gamma-BaAlF5: theory against experiment

### Volume
| source | value | notes |
|---|---|---|
| r2SCAN+rVV10 | 13.11 Å³/atom | calculated |
| r2SCAN | 13.4 Å³/atom | calculated |
| measured | 13.47 Å³/atom | diffraction |